When Cl6O7 (C2) is calculated with r2SCAN+D4, the formation enthalpy is 0.1 eV/atom.

When Cs2SiSe4 (C2/m) is calculated with r2SCAN+rVV10, the formation enthalpy is -1.0 eV/atom.

We ran DFT (PBE) on TiS2 (P21/c) and found that its formation enthalpy is -1.2 eV/atom. Measurements on TiS2 (P-3m1) find a formation enthalpy of -407 kJ/mol, or -1.406 eV/atom (powder, thermochemical tables of Kubaschewski et al.).

We ran DFT (r2SCAN) on Li2LaCu4 (I4/mmm) and found that its formation enthalpy is -0.1 eV/atom.

We ran r2SCAN+rVV10 on ClO2F (Cm) and found that its formation enthalpy is -0.3 eV/atom.

When YMg2Cu3As4 (P4/nmm) (spin-unpolarized) is calculated with DFT (r2SCAN), the formation enthalpy is -0.6 eV/atom.

When Na4CoO3 (Cc) is calculated with DFT (r2SCAN), the formation enthalpy is -1.3 eV/atom.

When LaMnSi3 (I4mm) is calculated with DFT (r2SCAN), the formation enthalpy is -0.4 eV/atom.

When La2NiAu (Pmma) is calculated with DFT (r2SCAN), the formation enthalpy is -0.6 eV/atom.

We ran DFT (r2SCAN) on ScPtCu (Pmma) and found that its formation enthalpy is -0.8 eV/atom.

We ran DFT (r2SCAN) on Cs3H2 (R32) and found that its formation enthalpy is -0.2 eV/atom.

We ran DFT (r2SCAN) on Sr3Mn2P2F4 (I4/mmm) and found that its formation enthalpy is -2.8 eV/atom.

When Fe8Ir3Al (Imm2) is calculated with DFT (r2SCAN), the formation enthalpy is -0.2 eV/atom.

We ran DFT (r2SCAN) on La2Pd3Cd14 (R-3m) and found that its formation enthalpy is -0.4 eV/atom.

When Ba2MnIF5 (P21/m) is calculated with DFT (r2SCAN), the formation enthalpy is -3.4 eV/atom.

We ran r2SCAN+rVV10 on Ag3CuF6 (P-1) and found that its formation enthalpy is -1.5 eV/atom.

When LiMn2O4 (I4_1/amd) is calculated with DFT (r2SCAN), the formation enthalpy is -2.1 eV/atom. Experimentally, LiMn2O4 (Fd-3m) has a formation enthalpy of -1381 kJ/mol, or -2.044 eV/atom (298 K).

When YBi2O4Br (P4/mmm) is calculated with DFT (PBE), the formation enthalpy is -2.0 eV/atom.

When Cs2HfF6 (Fm-3m) is calculated with DFT (r2SCAN), the formation enthalpy is -3.7 eV/atom.

We ran DFT (r2SCAN) on Sn2OF5 (C2/m) and found that its formation enthalpy is -2.5 eV/atom.

We ran DFT (PBE) on Ca2LaBiO6 (P2_1) and found that its formation enthalpy is -2.4 eV/atom.

We ran r2SCAN+U on YVO3 (Pnma) and found that its formation enthalpy is -3.3 eV/atom.

We ran r2SCAN+U on Li2Cr3SbO8 (P4332) and found that its formation enthalpy is -2.2 eV/atom.

When Rh2Pt4GeSi (Cm) is calculated with DFT (r2SCAN), the formation enthalpy is -0.4 eV/atom.

When Rb2NaVO4 (P-42_1m) is calculated with DFT (r2SCAN), the formation enthalpy is -2.3 eV/atom.

We ran r2SCAN+rVV10 on Cs2CuAuBr6 (P42/mnm) and found that its formation enthalpy is -1.1 eV/atom.

When NaAs3O4Cl2 (P1) is calculated with r2SCANh, the formation enthalpy is -1.3 eV/atom.

When Ca4GdO(BO3)3 (Cm) is calculated with DFT (r2SCAN), the formation enthalpy is -3.2 eV/atom.

We ran DFT (r2SCAN) on IrGe3BAs4 (P1) and found that its formation enthalpy is -0.2 eV/atom.

We ran DFT (r2SCAN) on Mn6Pt9Ga4 (P-4m2) and found that its formation enthalpy is -0.7 eV/atom.

When Ca2AlVO6 (R-3) is calculated with r2SCAN+U, the formation enthalpy is -3.1 eV/atom.

We ran r2SCAN+rVV10 on Cs2SnGeI6 (I4/m) and found that its formation enthalpy is -1.0 eV/atom.